Calculated properties

Pt4AuZn10 in C2/m, No. 12, neutral Au on the Pt site (site 2 of 2), 45-atom cell, chemical potentials of the pure elements; SG4 (remark: doubtful: it includes the strain energy of another functional's geometry); formation enthalpy 0.54 eV
SnGe5 in Pmm2, No. 25, neutral Ge monovacancy (site 7 of 7), calculated in a cell of 24 atoms; HSE; DOS near E_F (about ±0.4 eV) 0.217 states/eV per atom
(11-20)-oriented InTeS2 surface in R-3m, No. 166, 3.8 Å thick film; HSE (remark: doubtful); calculated energy band gap 0.47 eV
(010)-oriented SrCuBiSe3 surface in P2_1/m, No. 11, 4.1 Å thick film; HSE; valence band maximum below the vacuum level 5.11 eV
CaAu2In in Fm-3m, No. 225, Cd-for-Au substitution, on 1 of 16 sublattice sites; HSE; DOS near E_F (about ±0.4 eV) 0.315 states/eV per atom
Hf3CrAl3Ge2 in P31m, No. 157, neutral Hf monovacancy, 27-atom cell, chemical potentials of the pure elements; r²SCAN (remark: doubtful); formation enthalpy 1.66 eV
TaV2Si6 in C222, No. 21; HSE; DOS near E_F (about ±0.2 eV) 0.332 states/eV per atom
ZrMoS2Te2 in P3m1, No. 156, neutral S monovacancy (next to 3 Mo), 24-atom cell, chemical potentials of the pure elements; LDA (remark: doubtful: it includes the strain energy of another functional's geometry); formation enthalpy 4.03 eV
Hf2NiP in P2_1/m, No. 11; GGA-PBEsol; DOS near E_F (about ±0.4 eV) 0.647 states/eV per atom
MoNiP in Pnma, No. 62; HSEsol; DOS near E_F (about ±0.4 eV) 0.463 states/eV per atom
MgC2 in P4_2/mnm, No. 136, Cl-for-Mg substitution, on 1 of 16 sublattice sites; HSE; calculated largest energy gap near the Fermi level 1.717 eV; calculated energy of the lowest unoccupied state relative to the highest occupied state 1.354 eV; total spin moment m_s of the cell 1 Bohr magnetons; largest local spin magnetic moment μ_spin 0.324 Bohr magnetons
(010)-oriented In4AlAsSb4 surface in Imm2, No. 44, 9.0 Å thick film; HSE; valence band maximum below the vacuum level 4.96 eV
MoMnCo2 in P4/mmm, No. 123, neutral Mn monovacancy, 32-atom cell, chemical potentials of the pure elements; MACE-MPA-0 (machine-learned potential); formation enthalpy 2.17 eV
ordered MoS1.5Se0.5 in P-6m2, No. 187, neutral interstitial Mo, calculated in a cell of 36 atoms; r2SCAN+rVV10; maximum atomic displacement in the host lattice 0.210 angstrom
CoAg3Ti2Al2 in C222, No. 21; GGA-PBEsol; volume 15.2 Å3/atom
(100)-oriented CaZn3Ge2 surface in C2/m, No. 12, 14.4 Å thick film; r2SCAN+rVV10; surface energy γ 1.09 J m⁻²
β-TeO3, W-for-Te substitution, on 1 of 8 sublattice sites; HSE; calculated largest energy gap near the Fermi level 3.272 eV; calculated energy of the lowest unoccupied state relative to the highest occupied state 3.272 eV; vs expt.: undoped TeO3 (VF3-type rhombohedral (phase I, beta-TeO3), R-3c): band gap 3.25 eV (powder)
Rh3CuAl2 in P4/mmm, No. 123, neutral Rh monovacancy (8-fold site), 24-atom cell, chemical potentials of the pure elements; GGA-PBEsol; formation enthalpy 1.55 eV
In2AlGaSe4 in Pm, No. 6; AM05; volume 24.7 Å3/atom
Y3Sc2GaN6 in Cm; HSE; calculated largest energy gap near the Fermi level 1.687 eV; calculated energy of the lowest unoccupied state relative to the highest occupied state 1.687 eV
MgTl2SiTeSe3 in Cm; r²SCAN; bulk modulus B 23 GPa
Zr5TaSb2 in C2/c, No. 15, Pb-for-Sb substitution, on 1 of 8 sublattice sites; r2SCAN+SOC; DOS near E_F (about ±0.4 eV) 0.779 states/eV per atom
HfTiMoSi6 in P2, No. 3, Sc-for-Ti substitution, on 1 of 4 sublattice sites; r²SCAN; a 4.770 angstrom; b lattice parameter 6.594 angstrom; cell parameter along the c axis 4.786 angstrom; doped-site bond distance d_avg, averaged over the 10 nearest neighbours 2.738 angstrom; relative change in mean atomic volume 1.179 %
(010)-oriented Ca5MnP4 surface in Cm, No. 8, 6.1 Å thick film; HSE12s (remark: not the ground state); total magnetic moment per atom 0.40 μB/atom